We ran SevenNet-0 (machine-learned potential) on D023 MnPd3 in I4/mmm and found that its V/N is 15 A^3/atom. When it is measured, the volume is 14.83 Å³/atom (diffraction).
We ran PBEsol+SOC on LaNiO6Br in No. 149 (remark: not the ground state) and found that its magnetic moment is 0.2 Bohr magnetons per atom.
When C12H10Br2ZnN2O4 in No. 2 (on the lattice of C12H10Cl2ZnN2O4) is calculated with GW (G₀W₀@r²SCAN), the theoretical bandgap energy is 4.3 eV.
When Nb3AlN2 in No. 194 (-2% biaxial strain in the (0001) plane) is calculated with hybrid DFT (HSE06), the theoretical bandgap energy is 0.0 eV.
When Ta3Mo5 in No. 44 (+2% biaxial strain in the (100) plane, other dimensions held) is calculated with DFT (r2SCAN), the mean nearest-neighbour distance is 2.771 Å, the shortest Ta nearest-neighbour distance is 2.756 Å and the distance from Ta to its farthest first-shell neighbor is 3.309 Å.
When CdZnGeSe4 in I-4 (-3% biaxial strain in the (001) plane) is calculated with PBEsol+D3 (remark: doubtful), the hole effective mass (harmonic mean over directions) is 0.758 mₑ.
When La2NiSnO6 in P4/mmm is calculated with HSEsol, the magnetic moment is 0.2 Bohr magnetons per atom.
We ran PET-OMat-S (machine-learned potential) on Cs2SnBrCl3I2 in No. 39 and found that its max. Γ phonon freq. (computed cell) is 262.6 1/cm and its total-energy difference E − E(ordered Fmm2) is 2.941 meV/atom.
We ran DFT (r2SCAN) on BaScCuSe3 in No. 63 (+1.5% uniaxial strain along [100]) and found that its V/N is 24 A^3/atom.
We ran DFT (r2SCAN) on Cd6LaSc in No. 123 (-1.6% biaxial strain in the (001) plane) and found that its V/N is 23 A^3/atom.
When MgPb3S4 in No. 12 (-1% biaxial strain in the (001) plane) is calculated with DFT (LDA), the hole effective mass (harmonic mean over directions) is 0.220 mₑ.
We ran DFT (r2SCAN) on Ti4CoAu3 in P4/mmm and found that its V/N is 16 A^3/atom.
When Y4Cu4Se3STe4 in Pm is calculated with PET-MAD-S 1.6 (machine-learned potential), the ΔHf is -1.2 eV per atom.
When PtGe3Ni2Si3 in No. 38 (at 12 GPa) is calculated with DFT (r2SCAN), the distance from Ni to its farthest first-shell neighbor is 2.743 Å and the volume change is -9.146 %.
When ZnScAlSeTe3 in P1 is calculated with DFT-PBEsol, the hole effective mass (harmonic mean over directions) is 0.701 mₑ.
When Lu2GaSi2 in No. 71 is calculated with hybrid DFT (HSE06), the density of states within about 0.2 eV of the Fermi energy is 0.356 states/eV per atom.
When Ir2CoPdSi2 in No. 156 is calculated with HSEsol, the theoretical bandgap energy is 0.0 eV.
When Ba2HgSe2F2 in P-4m2 is calculated with GLLB-SC, the average electron effective mass is 0.37 mₑ.
When NaAg3TiTe4 in No. 215 is calculated with DFT (r2SCAN), the theoretical lowest direct band-gap energy E_dir is 1.528 eV.
When C4H8N2O2Se in P-1 (+0.5% biaxial strain in the (010) plane) is calculated with HSE06+D3 (remark: doubtful), the average electron effective mass is 3.20 mₑ.
When TaWS2Se2 in No. 164 is calculated with r²SCAN+D3(BJ)-ATM, the density of states within about 0.4 eV of the Fermi energy is 0.325 states/eV per atom.
We ran HSE06+BSE on N in No. 2 (at 1 GPa) and found that its binding energy of the first direct exciton is 5.168 eV, its energy of the lowest optically active exciton is 7.518 eV and its RI at 589 nm (incl. excitons) is 1.456. Experimentally, N2 (solid) at ambient pressure has a refractive index of 1.22 (at 488 nm, 60 K).
When TiGa2F8 in No. 12 is calculated with PET-MAD-S 1.6 (machine-learned potential), the ΔHf is -3.0 eV per atom.
When Ba2MnP2O8 in No. 12 (+0.8% biaxial strain in the (001) plane) is calculated with DFT (r2SCAN), the average electron effective mass is 1.24 mₑ.